First-principles data

According to MACE-MPA-0 (machine-learned potential), Cr2SmSi2 in I4/mmm, no. 139 has a volume of 16.4 Å3/atom. According to HISS, TiPt4CoRu2 in P4/mmm, no. 123 (remark: not the ground state; doubtful) has a volume of 14.5 Å3/atom. At the PET-OMat-S (machine-learned potential) level, Ni6PtPd3 in Cm, no. 8 (Cm chemical order, 41% hetero-pairs) shows a volume of 12.8 Å3/atom. According to PBEsol, Fe3Mn in R-3m, no. 166 (uniaxial strain ε = -1.2% along [0001]) has a volume of 10.7 Å3/atom. At the PET-OMat-S (machine-learned potential) level, NbW2ZrC4 in C2/m, no. 12 ((001) in-plane biaxial strain of +0.8%) shows a volume of 11.4 Å3/atom. Experimentally, unstrained ZnS (16-layer polytype, P63mc) has a volume of 19.78 Å³/atom (diffraction). According to r2SCAN, ZnS in P6_3mc, no. 186 (uniaxial strain ε = -1.2% along [11-20]) has a volume of 19.4 Å3/atom. Measurements on CH4N2S (P21/c) at ambient pressure find a volume of 11.88 Å³/atom (diffraction). At the r2SCAN+D3(BJ) level, CH4N2S in P2_1/c, no. 14 (external pressure of 4 GPa) shows a volume of 9.7 Å3/atom. According to GFN1-xTB (tight binding), Cu7Ag in P-6m2 (-0.75% biaxial strain in the (10-10) plane) has a volume of 14.5 Å3/atom. According to PBEsol, ZnCdLa2P2O2 in P-4m2, no. 115 has a volume of 18.3 Å3/atom. According to PBEsol, SrAuSe2 in C2/m has a volume of 27.0 Å3/atom. At the LDA level, LaCaSe2 in P4/mmm, no. 123 ((001) in-plane biaxial strain of -0.75%) shows a volume of 25.6 Å3/atom. At the PBEsol level, Co4ZnMgS8 in F-43m, no. 216 ((111) in-plane biaxial strain of -1%) shows a volume of 15.6 Å3/atom. At the LDA level, Cd6S2Se3Te in Cm (-1.6% biaxial strain in the (001) plane) shows a volume of 27.1 Å3/atom. At the TM level, Sc9Al3N2 in P-3m1 (at 8 GPa) shows a volume of 17.1 Å3/atom. Experimentally, unstrained WSc6O12 (R-3) has a volume of 11.66 Å³/atom (diffraction). According to PBEsol, WSc6O12 in R-3, no. 148 ((0001) in-plane biaxial strain of +2.4%) has a volume of 11.6 Å3/atom. According to PBEsol, Au3ScO6 in P-1, no. 2 has a volume of 13.4 Å3/atom. According to r2SCAN, CuSbTe2 in Cmmm, no. 65 has a volume of 25.5 Å3/atom. At the rSCAN level, AlMnLi2O4 in Pmn2_1, no. 31 shows a volume of 10.3 Å3/atom. Experimentally, unstrained CoLaO3 (Pm-3m) has a volume of 11.15 Å³/atom (diffraction). At the PBEsol level, CoLaO3 in R-3c, no. 167 ((0001) in-plane biaxial strain of -1%) shows a volume of 10.7 Å3/atom. At the MS-PBEl level, TiCrSiC3 in P3m1, no. 156 shows a volume of 11.7 Å3/atom. According to PBEsol0, MgLi2Ge in F-43m, no. 216 has a volume of 16.1 Å3/atom. According to SCAN+rVV10, NiCa4O6 in R-3c, no. 167 has a volume of 12.0 Å3/atom. According to rev-vdW-DF2, LiRbSe in P4/nmm, no. 129 (uniaxial strain ε = +2.4% along [100]) has a volume of 27.1 Å3/atom. At the PET-MAD-S 1.6 (machine-learned potential) level, Al4SrBaS8 in C222, no. 21 shows a volume of 24.8 Å3/atom.